MgSn4Sb (#191) by r²SCAN+rVV10 -> volume per atom 26.4 Å^3/atom
PbLuMn2Te8 (#156) by r²SCAN+rVV10 -> volume per atom 30.7 Å^3/atom
Nb6IrAl (#200) by DFT (r2SCAN) -> volume per atom 17.2 Å^3/atom
LaMg2Bi2 (#164) by r²SCAN+rVV10 -> volume per atom 30.5 Å^3/atom
Mg2Ga2Sb2TeSe (Pm) by r²SCAN+rVV10 -> volume per atom 29.2 Å^3/atom
Ba3Nb5O14N (P2) by r²SCANh -> volume per atom 14.1 Å^3/atom
Cu2MgTe2 (#164) by r²SCAN+rVV10 -> volume per atom 21.5 Å^3/atom
Cs2Tl8Al10HfGe9O40 (#1) by hybrid DFT (HSE06) -> volume per atom 16.6 Å^3/atom
NiIn2O4 (#91) by r²SCANh -> volume per atom 12.3 Å^3/atom
Sc7Ti4N12 (P-1) by DFT (r2SCAN) -> volume per atom 11.0 Å^3/atom
Nb4CN2 (#139) by DFT (r2SCAN) -> volume per atom 12.2 Å^3/atom
SnTe (P213) by HSEsol -> volume per atom 31.3 Å^3/atom [measured: SnTe (Fm-3m): volume 31.45 Å³/atom (diffraction)]
TiVC (#122) by DFT (r2SCAN) -> volume per atom 12.0 Å^3/atom
BaMg2Te3 (#63) by DFT (r2SCAN) -> volume per atom 32.3 Å^3/atom
ScAu3 (#139) by DFT (r2SCAN) -> volume per atom 18.0 Å^3/atom
MgTi3N4 (Pm-3m) by DFT (r2SCAN) -> volume per atom 9.5 Å^3/atom
Sr3UO6 (tristrontium uranate) (#14) by DFT (r2SCAN) -> volume per atom 16.2 Å^3/atom [measured: volume 16.09 Å³/atom (diffraction)]
CaAg2Al3 (#191) by r²SCAN+rVV10 -> volume per atom 19.0 Å^3/atom
ThB12 (thorium dodecaboride) (#225) by DFT (r2SCAN) -> volume per atom 8.4 Å^3/atom
SbTeSe (#12) by r²SCAN+rVV10 -> volume per atom 30.5 Å^3/atom
CuCdAuSiTe4 (#82) by HSE06+D3 -> volume per atom 27.9 Å^3/atom
Ba3TiTe5 (Imm2) by r²SCAN+rVV10 -> volume per atom 33.5 Å^3/atom
TiSi2O3N2 (#63) by DFT (r2SCAN) -> volume per atom 9.9 Å^3/atom
MgAl2SiN4 (#62) by r²SCAN+rVV10 -> volume per atom 10.5 Å^3/atom
Ni2WMoSe4Cl4 (#187) by r²SCAN+rVV10 -> volume per atom 20.2 Å^3/atom
LuScSe2 (#123) by DFT (PBEsol) -> volume per atom 20.6 Å^3/atom
YSnS2 (R-3m) by r²SCAN+rVV10 -> volume per atom 27.4 Å^3/atom
YCuO3 (#67) by r²SCAN+U -> volume per atom 12.2 Å^3/atom
SrFe2S3 (Pmc21) by DFT (r2SCAN) -> volume per atom 21.4 Å^3/atom
RbPt6Cd6 (Immm) by DFT (r2SCAN) -> volume per atom 19.3 Å^3/atom
BeAlB4 (#191) by DFT (r2SCAN) -> volume per atom 7.8 Å^3/atom
LiMgTiWO6 (R3) by r²SCAN+rVV10 -> volume per atom 10.2 Å^3/atom